First-principles data

- monoclinic Cr₅Te₈ [C2/m, No. 12]: DFT-PBE highest magnetic moment on any atom 3.06 μB, magnetization 0.51 T, magnitude of the spin polarisation of the Fermi-level density of states 67 %, energy by which FM order is favored over the best competing order 4 meV per magnetic atom; vs lab value: CrTe1.6 (alloy, C2/m): saturation moment per atom 0.9231 μB (saturation magnetization)
- AgBC4N4 [P-43m]: DFT (r2SCAN) cell volume per atom 18.9 Å^3/atom
- orthorhombic Rb₂MoSe₄ [Pnma, No. 62], compare: mixture: DFT (LDA) calculated Eg (LDA) 0.72 eV
- monoclinic NaB₃O₅ [P2₁, No. 4], spin-paired calculation: r²SCAN+rVV10 enthalpy of formation -2.56 eV/atom; vs lab value: NaB3O5 (monoclinic, P21/c): formation enthalpy -2299.1 kJ/mol, or -2.6476 eV/atom (298 K)
- trigonal Rb₂KAlF₆ [P-3m1, No. 164]: hybrid DFT (HSE06) calculated band gap 7.38 eV
- CsNa2BO3 [Pmmn]: DFT-PBE cell volume per atom 21.1 Å^3/atom
- rhombohedral Sr₃Rh₄As₄ [R3, No. 146]: DFT (r2SCAN) mass per unit volume 5.90 g/cm3, formation energy with respect to competing phases 188 meV atom⁻¹, cohesive energy (E_coh) 4.27 eV/atom, density of states at the Fermi level 0.62 per eV per atom
- tetragonal Rb₄Cr₃Cl₁₀ [I4/mmm, No. 139]: r²SCAN+U+rVV10 enthalpy of formation -1.81 eV/atom
- PH3S [R3m]: r²SCAN+D4 cell volume per atom 13.1 Å^3/atom
- orthorhombic Lu₆Co₂Sn [Immm, No. 71]: DFT (r2SCAN) mass per unit volume 10.27 g/cm3, formation energy with respect to competing phases 20 meV atom⁻¹, cohesive energy (E_coh) 4.61 eV/atom
- tetragonal Ba₂SrBN₃ [P4mm, No. 99]: r²SCAN+rVV10 mass per unit volume 4.98 g/cm3, formation energy with respect to competing phases 33 meV atom⁻¹, cohesive energy (E_coh) 4.93 eV/atom
- PmZnSbO [P4/nmm]: DFT-PBEsol enthalpy of formation -1.68 eV/atom